First-principles data

formula	symmetry	system	method	result	lab value
Al1 Ga2 In2 P5	R3m	-	SevenNet-l3i5 (machine-learned potential)	shear modulus (Hill average) 35.41 GPa; Young's modulus (Hill average) 89.07 GPa; elastic constant C11 109.8 GPa; elastic constant C12 34.96 GPa; elastic constant C13 32.74 GPa; elastic constant C33 131.8 GPa	-
S1 Se1 W1	Pm	two-dimensional (2D) nanosheet, 2 ML	optB86b-vdW	theoretical band gap 1.24 eV	S1 Se1 W1 (P3m1): optical gap 1.89 eV (film, 1 layer, 4 K, reflectance contrast and photoluminescence)